Simulation summary

PBE+D3(BJ) run on Mo1 Re1 Se4 in P-6m2, no. 187 finished: E_form = -0.38 eV/atom
SevenNet-0 (machine-learned potential) run on Nb3Si in I-4, -0.75% biaxial strain in the (001) plane finished: E_strained − E_unstrained = 1.262 meV/atom, average in-plane stress (tensile positive) = -1.587 GPa
GLLB-SC run on vacancy-ordered double perovskite Rb2TeCl6 in Fm-3m, -1.2% biaxial strain in the (001) plane (remark: doubtful) finished: orientationally averaged effective hole mass (harmonic average) = 2.342 m0
DFT-r2SCAN run on Al2 As1 Sb1 in P-4m2, no. 115, (001) biaxial strain, ε = -2% finished: cell volume per atom = 25.5 A^3/atom
DFT (LDA) run on Fe3CoPd3Ni5 in Pmm2 finished: magnetic moment = 1.21 μ_B/atom
EAM (force field) run on Co1 Fe1 Ni2 in Fm-3m, no. 225 finished: lowest Γ-point phonon frequency excluding acoustic modes (imaginary reported as negative) = 215.0 cm^-1
DFT-PBEsol run on InGa2Al2P5 in R3m (remark: doubtful) finished: me* = 0.36 m0
MACE-MPA-0 (machine-learned potential) run on Co1 Nb1 O4 in Cmmm, no. 65 finished: cell volume per atom = 11.4 A^3/atom [expt.: Co1 Nb1 O4 (C2/m): volume = 11.76 Å³/atom (diffraction)]
PBE+D3(BJ) run on Al5 As2 P1 Sb2 in Cm, no. 8, -2.4% axial strain in the [001] direction finished: me* = 0.37 m0
PET-OMAD-S (machine-learned potential) run on Hg6 Se1 Te6 Zn1 in R3m, no. 160, -1% axial strain in the [0001] direction finished: cell volume per atom = 32.7 A^3/atom
revTPSS run on Al1 Nb1 O6 Sr2 in I4/m, no. 87 finished: cell volume per atom = 12.1 A^3/atom
rev-vdW-DF2 run on TiSn2S3Se3 in P3m1 finished: E_form = -0.68 eV/atom
DFT-r2SCAN run on zinc-blende GaN finished: computed band gap = 2.13 eV [expt.: band gap = 3.3 eV (zincblende, 0 K, direct)]
rev-vdW-DF2 run on delta′-LiAl3 in Pm-3m, +6.75% shear strain between [001] and [110] finished: computed band gap = 0.00 eV
rev-vdW-DF2 run on Al2Ge4O11 in P-1 finished: E_form = -2.16 eV/atom
SevenNet-0 (machine-learned potential) run on NbTi2SnO8 in Imm2 (remark: without LO-TO splitting) finished: maximum zone-center phonon frequency (no LO-TO splitting) = 653 cm^-1
GW (G0W0 from PBE) run on Ge4SSe2Te in Pm finished: computed minimum direct band gap = 1.083 eV
DFT-PBEsol run on 4H-ZnSe in P63mc (remark: without LO-TO splitting) finished: maximum zone-center phonon frequency (no LO-TO splitting) = 237 cm^-1 [expt.: ZnSe (zincblende, F-43m): highest zone-centre phonon = 207 cm⁻¹ (Raman scattering)]
DFT-PBEsol run on Mo1 O12 W3 in P4/mmm, no. 123, (110) biaxial strain, ε = -2.4% finished: E_strained − E_unstrained = 23.83 meV/atom, average in-plane stress (tensile positive) = -11.68 GPa
PBE+U run on Ag1 Cr1 Na2 O3 in P-1, no. 2 finished: maximum site-projected spin moment = 2.950 Bohr magnetons
PW91 run on face-centered cubic Rh finished: near-Fermi-level density of states (DOS, window half-width ≈ 0.2 eV) = 1.393 states/eV per atom, avg. Fermi velocity vF = 5.804 10⁵ m/s, G_Hill = 146.6 GPa, modulus of elasticity (Hill average) = 368.4 GPa, elastic stiffness c11 = 400.5 GPa, elastic stiffness c12 = 178.8 GPa [expt.: shear modulus = 147 GPa (fcc), Young's modulus = 370 GPa, C11 = 413 GPa (single crystal), C12 = 194 GPa (fcc, 300 K)]
DFT-PBE run on Cd1 Ge2 Mg1 O4 in Pm, no. 6 finished: unit cell dimension a = 5.751 Å, unit cell dimension b = 3.305 Å, unit-cell parameter c = 7.773 Å, density = 3.969 g/cm3, average nearest-neighbor distance = 1.953 Å, conventional unit cell angle β = 101.6 °
DFT-PBEsol run on CuAu-I-type Ga2AsSb finished: incompressibility = 59 GPa
GFN1-xTB (tight binding) run on Co2Ni3Si10 in I4/mmm, -3% biaxial strain in the (001) plane finished: E_strained − E_unstrained = 2.051 meV/atom, average in-plane stress (tensile positive) = -0.216 GPa